Computed values

r²SCAN run on YAg4Ga [F-43m] finished: energy of formation = -0.16 eV per atom
PET-MAD-S 1.6 (machine-learned potential) run on AlGaO2 [R-3m] finished: volume = 10.2 Å³ per atom
HSE06 run on AsN6Sb [R3], uniaxial [11-20] strain of +1.5% finished: computed band gap = 1.61 eV
PBEsol run on CrIrRu5Ti [Amm2] finished: computed band gap = 0.00 eV
RPA@r2SCAN run on half-Heusler BiRhTi finished: energy of formation = -0.58 eV per atom
r²SCAN run on BeGeN2 [I-42d] (remark: without LO-TO splitting) finished: top optical phonon = 782 cm⁻¹
DD-RSH-CAM+SOC run on SrZnO2 [R-3m], -1% biaxial strain in the (10-10) plane finished: computed band gap = 5.57 eV [experiment: SrZnO2 (Pnma): band gap = 3.95 eV (nanostructure, optical absorption edge)]
PET-MAD-S 1.6 (machine-learned potential) run on Ti3W [Cmmm] finished: volume = 16.8 Å³ per atom
r2SCAN+D4 run on Br2H2I3In [P1] finished: energy of mixing from H2InI5 and H2InBr5 in the P1 structure = 7.330 meV/atom
rev-vdW-DF2 run on BaCuSn [Imm2] finished: volume = 28.9 Å³ per atom
r²SCAN run on GaKSn [P63/mmc] (remark: doubtful: the gap is so narrow that the bands may be inverted) finished: mean electron mass = 0.02 electron masses
evGW@r2SCAN run on Cu2I4Zn [I-42m], +2% axial strain along [100] at fixed cross-section finished: computed smallest direct gap = 3.465 eV [experiment: Cu2I4Zn (I-42m): band gap = 3.1 eV (film, optical absorption)]